First-principles data

formula	space group	case	expt.	method	V/N [Å^3/atom]
Ga3AlSb4 (gallium aluminum antimonide)	#215	-	-	WC	28.7
Au2WS4	I-42m	-	-	r²SCAN+rVV10	23.3
Ag2PbSe2Te	Cmc21	-	-	r2SCAN meta-GGA	30.8
ZrPdNiGe	F-43m	-	-	SevenNet-0 (machine-learned potential)	15.9
BaNiZnCl6 (barium nickel zinc chloride)	#149	-	-	DFT (PBEsol)	25.0
chalcopyrite magnesium silicon diphosphide	-	at 1 GPa	MgSiP2 (I-42d) at ambient pressure: volume 20.65 Å³/atom (diffraction)	DFT (PBEsol)	20.4
Mo-Rh-Cu compound Mo3Rh2Cu3	#115	-	-	BEEF-vdW	14.2
A15 Nb3Ir	-	+0.5% biaxial strain in the (001) plane	unstrained Nb3Ir (Pm-3n): volume 16.89 Å³/atom (diffraction)	MACE-MPA-0 (machine-learned potential)	17.5
Sr4CaO5 (strontium calcium oxide)	#87	-	-	HSEsol+SOC	16.0
Ni-Li compound NiLi3	#123	-	-	WC	14.4
Sc3AgGa5	P-62m	-	-	r²SCAN+D3(BJ)	17.5
CsB2NbO6	#166	-	CsB2NbO6 (Pmn21): volume 14.58 Å³/atom (diffraction)	r2SCAN meta-GGA	14.3
MgCu2In2S5	Cm	+4.5% biaxial strain in the (010) plane	-	r2SCAN meta-GGA	22.8
Li-Pd-Ga compound LiPdGa2	#225	-	volume 13.87 Å³/atom (diffraction)	SG4	14.0
Ru-Ga compound Ru2Ga3	#139	-0.75% uniaxial strain along [100]	-	HISS	13.5
In2SbBi	#122	-	-	PET-OMAD-S (machine-learned potential)	36.2
niobium monotelluride	#187	-	-	MACE-MPA-0 (machine-learned potential)	20.9
NaIH6	#166	-	-	r²SCAN-L	18.1
Y-Lu-Zn-In compound YLuZnIn	#119	-	-	BEEF-vdW	24.4
CaHOAt	#12	-	-	r2SCAN meta-GGA	22.4
Sr2Ca4TeS5	#5	-	-	r2SCAN meta-GGA	26.1
InGa3P2As2	P3m1	at 4 GPa	-	vdW-DF2	24.0
HfZrV10	C2/m	-	-	MACE-MPA-0 (machine-learned potential)	15.0
GeSi3	R-3	+1% uniaxial strain along [0001]	-	DFT (PBEsol)	18.7
hafnium(IV) sulfide	#186	-	-	HSE06+D3(BJ)	21.5
LiBSe2	I-42d	-	-	r2SCAN meta-GGA	17.8
Ca2FeCo3Si2P2	#5	-2.4% biaxial strain in the (001) plane	-	r2SCAN meta-GGA	13.7
Ga5NP4	#82	-	-	DFT (PBEsol)	18.0
SrPdBr6 (strontium palladium bromide)	#148	-	-	DFT (PBEsol)	29.2
Ru2Ge3 (ruthenium germanide)	#116	at 12 GPa	Ru2Ge3 (P-4c2) at ambient pressure: volume 14.76 Å³/atom (diffraction)	r2SCAN meta-GGA	14.4
WCo3Al2	P4/mmm	-0.75% biaxial strain in the (001) plane	-	DFT (PBEsol)	11.6
nickel disilicide	#58	-	NiSi2 (Fm-3m): volume 13.17 Å³/atom (diffraction)	MACE-MPA-0 (machine-learned potential)	13.8